First-principles data

LAK gives Dy2O3 (Ia-3) a lattice constant a of 10.686 Å. When it is measured, a = 10.667 Å (cubic C-type (bixbyite)).
OFR2 gives wurtzite CuH a lattice constant a of 2.816 Å and a lattice constant c of 4.518 Å. In experiments on it, a = 2.89, c = 4.61 Å (wurtzite, X-ray and neutron diffraction).
HSE06 predicts that Ge₃Sc₅ (P6₃/mcm) has a lattice constant a of 7.932 Å and a lattice constant c of 5.896 Å. In experiments on it, a = 7.94, c = 5.88 Å (hexagonal).
PBE+D3 gives PtAs2 (Pa-3) a lattice constant a of 5.991 Å. Experimentally, PtAs2 (Pa-3) has a = 5.96 Å (C2).
revPBE predicts that covellite CuS has a lattice constant a of 3.840 Å and a lattice constant c of 16.665 Å. In experiments on it, a = 3.79 Å (covellite).
SCAN gives BiMn₂O₅ (Pbam) a lattice constant a of 7.514 Å, a lattice constant b of 8.542 Å and a lattice constant c of 5.720 Å. As measured, BiMn2O5 (Pbam) has a = 7.53, b = 8.528, c = 5.754 Å (orthorhombic Pbam, phase P1 (magnetic ground state), 10 K, synchrotron powder XRD, on the paper's own axes).
r²SCAN predicts that δ-AuSn has a lattice constant a of 4.351 Å and a lattice constant c of 5.623 Å. When AuSn (P63/mmc) is measured, a = 4.322, c = 5.523 Å (NiAs type, 298 K).
RPBE gives colquiriite-type AlF₆LiSr a lattice constant a of 5.259 Å and a lattice constant c of 10.486 Å. When it is measured, a = 5.07, c = 10.19 Å (single crystal).
PBEsol gives As₂K₃S₈Sm (C2/c) a lattice constant a of 10.328 Å, a lattice constant c of 8.887 Å and a cell angle β of 117.50 degrees.
rev-vdW-DF2 predicts that half-Heusler TiPtSn (F-43m) has a lattice constant a of 6.194 Å. In the lab, TiPtSn (F-43m) shows a = 6.16 Å (diffraction).
BEEF-vdW predicts that Ce3Pd3Bi4 (I-43d) has a lattice constant a of 10.170 Å. Measurements on Ce3Pd3Bi4 (I-43d) find a = 10.052 Å (X-ray diffraction).
rVV10 gives P₂S₈Zn₃ (P-4n2) a lattice constant a of 7.810 Å and a lattice constant c of 9.255 Å. Experiment gives it a = 7.823, c = 9.053 Å (diffraction).
r²SCANh gives hcp Gd a lattice constant a of 3.654 Å and a lattice constant c of 5.956 Å. Experiment gives it a = 3.63, c = 5.78 Å (hcp, 298 K).
r²SCAN0 predicts that CuRb₂S₄V (Fddd) has a lattice constant a of 5.449 Å, a lattice constant b of 13.423 Å and a lattice constant c of 23.501 Å. In the lab, it shows a = 5.448, b = 13.31, c = 23.431 Å (293 K, diffraction, on the paper's own axes).
PBE predicts that EuTiO3 (Pm-3m) has a lattice constant a of 3.926 Å. When it is measured, a = 3.905 Å (cubic perovskite).
HSE06+D3 gives paraelectric ISSb a lattice constant a of 8.324 Å, a lattice constant b of 4.022 Å and a lattice constant c of 9.958 Å. Experimentally, ISSb (Pnma) has a = 8.533, b = 4.104, c = 10.142 Å (powder, 300 K, synchrotron XRD, on the paper's own axes).
HSE06+D3 gives antifluorite Mg₂Pb a lattice constant a of 6.693 Å. Experimentally, Mg2Pb (Fm-3m) has a = 6.8 Å (CaF2 type).
vdW-DF3-opt2 gives gamma-Ni₃₁Si₁₂ a lattice constant a of 6.638 Å and a lattice constant c of 12.221 Å. Experiment gives it a = 6.671, c = 12.288 Å (hexagonal, X-ray diffraction).
LAK predicts that cubic Cl₃CsPb has a lattice constant a of 5.715 Å. Experimentally, it has a = 5.605 Å (diffraction).
rVV10 predicts that calcite-type GaBO3 (R-3c) has a lattice constant a of 4.645 Å and a lattice constant c of 14.434 Å. In experiments on it, a = 4.566, c = 14.176 Å (single crystal, 100 K, single-crystal X-ray diffraction).
r²SCAN predicts that ClF₆Na₃Sn₂ (R-3c) has a lattice constant a of 5.734 Å and a lattice constant c of 42.890 Å. Experiment gives it a = 5.741, c = 43.503 Å (296 K, X-ray diffraction).
r²SCAN+D3 predicts that rock-salt AgCl has a lattice constant a of 5.503 Å. Measurements on it find a = 5.546 Å (NaCl type, 298 K).
BEEF-vdW predicts that antifluorite Na₂O has a lattice constant a of 5.620 Å. In experiments on Na2O (Fm-3m), a = 5.55 Å (295 K).
r²SCAN gives α-Ge a lattice constant a of 5.676 Å. In experiments on it, a = 5.66 Å (diamond, 300 K).